{"compound": "Mg2GeSiO6", "space_group": "R3", "system": "Al substituting for Si, 1 in 4", "method": "SevenNet-0 (machine-learned potential)", "substitution energy [eV]": 0.49}
{"compound": "SnSb", "space_group": "Pmna", "method": "PBE+D3", "density of states within about 0.2 eV of the Fermi level [states/eV per atom]": 0.503}
{"compound": "(112̄0)-oriented Ti₄C₃N surface", "space_group": "R3̄m", "system": "4.5 Å film", "method": "PBEsol", "work function [eV]": 3.95}
{"compound": "Y₂AlGaO₆", "space_group": "R3̄", "method": "WC", "remark": "doubtful: it includes the strain energy of another functional's geometry", "energy of mixing from YAlO3 and YGaO3 in the R-3c structure [meV/atom]": 3.345}
{"compound": "ordered GaTe₀.₂₅Se₀.₇₅", "space_group": "P3m1", "method": "r²SCAN+D3(BJ)-ATM", "remark": "doubtful: it includes the strain energy of another functional's geometry", "formation energy [eV per atom]": -0.59}
{"compound": "(100)-oriented NaZnSb surface", "space_group": "P4/nmm", "system": "11.2 Å film", "method": "PBE", "mean distance to the nearest neighbour [Å]": 2.863, "distance between the film's outermost nuclei [Å]": 9.333, "shortest distance between two atoms [Å]": 2.630}
{"compound": "CaMg", "space_group": "R-3m", "system": "(11-20) surface, 11.1 Å film", "method": "PET-OMat-S (machine-learned potential)", "surface energy [J/m²]": 0.42}
{"compound": "AlGaNP", "space_group": "P3m1", "method": "PET-OMAD-S (machine-learned potential)", "shear modulus (Hill average) [GPa]": 48.67, "Young's modulus (Hill average) [GPa]": 127.2, "elastic constant C11 [GPa]": 159.3, "elastic constant C12 [GPa]": 77.06, "elastic constant C13 [GPa]": 68.60, "elastic constant C33 [GPa]": 255.4}
{"compound": "CsLiH₄SO₅", "space_group": "Cm", "system": "neutral H monovacancy (V_H) (site 2 of 3), 24-atom cell, from the pure elements", "method": "PBE+D3(BJ)", "remark": "doubtful: it includes the strain energy of another functional's geometry", "formation energy [eV]": 2.78}
{"compound": "CdI2-type GeI2", "space_group": "P-3m1", "system": "sheet, 2 layers", "method": "rev-vdW-DF2", "ionization potential [eV]": 5.97}
{"compound": "InGa₂Al₂As₅", "space_group": "Cm", "method": "HSE06", "computed smallest direct gap [eV]": 1.331}
{"compound": "(112̄0)-oriented Ga₂S₃ surface", "space_group": "R3̄", "system": "6.2 Å film", "method": "HSE06@PBE", "remark": "doubtful: the cells may differ in a second way, such as a distortion that only some of them made, so their differences needn't come from the stated change", "computed smallest direct gap [eV]": 3.293, "lab value": "bulk Ga2S3 (Cc): band gap = 3.2 eV"}
{"compound": "TlBiSe2", "space_group": "R-3m", "system": "(11-20) surface, 8.6 Å film", "method": "PBE", "ionization potential [eV]": 4.70}
{"compound": "α-Sn", "space_group": "Fd-3m", "system": "(110) surface, 18.8 Å film, hydrogen-capped", "method": "r2SCAN", "remark": "doubtful: it includes the strain energy of another functional's geometry", "surface energy relative to the bulk and H2 molecules [J/m²]": 0.491}
{"compound": "L10 PdPt", "space_group": "P4/mmm", "method": "MACE-MPA-0 (machine-learned potential)", "volume [Å³ per atom]": 15.4}
{"compound": "TiCo2Al2", "space_group": "I4mm", "system": "(110) surface, 6.0 Å film", "method": "revPBE", "work function [eV]": 4.16}
{"compound": "Pb₂MgSeTe₂", "space_group": "P3m1", "system": "substitutional In on the Pb site (In_Pb) (next to 6 Te), 1 in 8", "method": "HSE06", "remark": "doubtful", "net spin moment of the cell [μB]": 0.500, "largest spin moment on one atom [μB]": 0.124}
{"compound": "CrSe₂", "system": "isolated sheet", "method": "r2SCAN", "density of states within about 0.4 eV of the Fermi level [states/eV per atom]": 0.568, "spin polarisation near the Fermi level [%]": 69.71, "largest spin moment on one atom [μB]": 2.610}
{"compound": "(101̄0)-oriented h-MgO surface", "space_group": "P6₃/mmc", "system": "18.1 Å film", "method": "PBEsol", "mean distance to the nearest neighbour [Å]": 2.003, "distance between the film's outermost nuclei [Å]": 16.09, "shortest distance between two atoms [Å]": 1.966}
{"compound": "(010)-oriented ordered Ga₀.₅Al₀.₅N surface", "space_group": "Cm", "system": "7.9 Å film", "method": "PBE", "electron affinity [eV]": 3.49}
{"compound": "HfVTe₄", "space_group": "P2/m", "method": "vdW-DF-cx", "remark": "doubtful: it includes the strain energy of another functional's geometry", "formation energy [eV per atom]": -0.54}
{"compound": "GeIn₂Te₄", "system": "neutral Te monovacancy (V_Te) (6-fold site) in a sheet, 28-atom cell", "method": "LDA", "work function [eV]": 5.04}
{"compound": "Ta2WMoSe8", "space_group": "Pmm2", "system": "neutral Se vacancy (next to 2 Ta and 1 W), 24-atom cell", "method": "vdW-DF-C09", "density of states within about 0.4 eV of the Fermi level [states/eV per atom]": 0.399}
{"compound": "Al₇SnTe₂Se₂S₄", "space_group": "Cm", "system": "far pair", "method": "PBE+D3", "remark": "doubtful: it includes the strain energy of another functional's geometry", "interaction energy of the pair (negative for attraction) [eV]": 0.106}
{"compound": "MgIn₂S₄", "space_group": "Fd3̄m", "method": "PET-OMAD-S (machine-learned potential)", "volume [Å³ per atom]": 22.3, "lab value": "volume = 21.80 Å³/atom (diffraction)"}
{"compound": "BiSbTe₃", "system": "neutral antisite Bi on the Sb sublattice (Bi_Sb) in a sheet, 20-atom cell", "method": "HSE06@PBE", "computed gap between filled and empty levels [eV]": 1.240}
{"compound": "NbWMo₂S₈", "space_group": "Pmm2", "system": "neutral antisite S on the Mo sublattice (S_Mo) (site 1 of 2), 24-atom cell", "method": "PBE+D3(BJ)", "density of states within about 0.4 eV of the Fermi level [states/eV per atom]": 0.382}
{"compound": "vacancy-ordered double perovskite rubidium hexabromostannate", "system": "K dopant on a Rb site, 1 out of 8", "method": "r2SCAN", "lattice constant a [Å]": 10.74, "mean distance from the doped site to its 12 nearest neighbours [Å]": 3.782, "change in volume per atom [%]": -0.406}
{"compound": "rocksalt ZrN", "system": "substitutional P on the N site (P_N), 1 in 16", "method": "r2SCAN", "density of states within about 0.4 eV of the Fermi level [states/eV per atom]": 0.319}
{"compound": "thortveitite-type In₂Si₂O₇", "method": "PBEsol", "volume [Å³ per atom]": 12.0, "lab value": "volume = 11.89 Å³/atom (300 K, diffraction)"}
{"compound": "TiNbB₄", "space_group": "Immm", "method": "r2SCAN", "density of states within about 0.4 eV of the Fermi level [states/eV per atom]": 0.230}
{"compound": "MoReS₄", "space_group": "Pmmn", "system": "isolated sheet, 1 layer", "method": "rev-vdW-DF2", "density of states within about 0.2 eV of the Fermi level [states/eV per atom]": 0.524}